When tetragonal Hf$_2$N (dihafnium nitride) (P4$_2$/mnm) is calculated with PBE, the mean atomic volume is 15.6 Å³ per atom.

When rhombohedral Mg$_2$PI (R3m) is calculated with SevenNet-l3i5 (machine-learned potential), the mean atomic volume is 29.9 Å³ per atom.

When In (P63/mmc) is calculated with MACE-MPA-0 (machine-learned potential), the mean atomic volume is 27.3 Å³ per atom. In experiments on In (I4/mmm), the volume is 25.49 Å³/atom (diffraction).

We ran PBE+D3(BJ) on NbSSe (P-6m2) and found that its mean atomic volume is 19.3 Å³ per atom.

When orthorhombic Mo$_4$NiPtAg$_2$ (Pmm2) (m/n superlattice, m = 1, n = 1) is calculated with PBEsol, the mean atomic volume is 14.8 Å³ per atom.

We ran PBEsol on monoclinic GaAlO$_3$ (Cm) and found that its mean atomic volume is 10.0 Å³ per atom.

We ran MACE-MPA-0 (machine-learned potential) on cubic LAO (Pm-3m) and found that its mean atomic volume is 11.1 Å³ per atom. In the lab, it shows a volume of 11.11 Å³/atom (diffraction).

When dhcp Al (P63/mmc) is calculated with PET-MAD-S 1.6 (machine-learned potential), the mean atomic volume is 16.0 Å³ per atom. Experimentally, Al (Fm-3m) has a volume of 16.41 Å³/atom (diffraction).

We ran SCAN on Pb2Si2CGe3 (Pmm2) and found that its mean atomic volume is 22.9 Å³ per atom.

When orthorhombic La$_2$Y$_2$SbBi$_3$ (Pmm2) (m/n superlattice, m = 2, n = 2) is calculated with PET-OMAD-S+D3(BJ) (machine-learned potential), the mean atomic volume is 31.2 Å³ per atom.

When trigonal CoNiPd (P3m1) is calculated with EAM (force field), the mean atomic volume is 12.6 Å³ per atom.

When triclinic NiPtPd$_2$Si$_4$ (P-1) (m/n superlattice, m = 2, n = 2) is calculated with PBEsol, the mean atomic volume is 14.1 Å³ per atom.

We ran rigid-ion Morse (force field) on monoclinic MgGeO$_3$ (magnesium metagermanate) (Cm) and found that its mean atomic volume is 10.9 Å³ per atom. In experiments on MgGeO3 (C2/c), the volume is 10.88 Å³/atom (293 K, diffraction).

When rhombohedral GaInAsSb (R3m) is calculated with PET-OMAD-S (machine-learned potential), the mean atomic volume is 28.4 Å³ per atom.

When monoclinic YScAl$_2$N$_4$ (Cm) is calculated with MACE-MPA-0 (machine-learned potential), the mean atomic volume is 11.4 Å³ per atom.

We ran PBEsol on tetragonal Mn$_6$AgZnCN (P4mm) (m/n superlattice, m = 1, n = 1) and found that its mean atomic volume is 11.0 Å³ per atom.

When tetragonal BaSrCuO$_2$Te (P4/mmm) (m/n superlattice, m = 2, n = 2) is calculated with MACE-MPA-0 (machine-learned potential), the mean atomic volume is 21.1 Å³ per atom.

When PtSeTe (P3m1) is calculated with PBE+D3(BJ), the mean atomic volume is 21.8 Å³ per atom.

We ran PBE on zincblende aluminium phosphide (F-43m) and found that its mean atomic volume is 20.9 Å³ per atom.

When orthorhombic In$_2$GaAlAs$_2$P$_2$ (Pmm2) (m/n superlattice, m = 1, n = 1) is calculated with LDA, the mean atomic volume is 23.4 Å³ per atom.

We ran MACE-MPA-0 (machine-learned potential) on tetragonal ordered In$_{0.5}$Ga$_{0.5}$P (P-4m2) and found that its mean atomic volume is 23.7 Å³ per atom.

We ran PBEsol on Sr2ZrTiO6 (Pmm2) and found that its mean atomic volume is 13.1 Å³ per atom.

When LaScTa2O8 (Cm) is calculated with PBEsol, the mean atomic volume is 13.3 Å³ per atom.

We ran PBEsol on RuRhNi2 (P3m1) and found that its mean atomic volume is 12.1 Å³ per atom.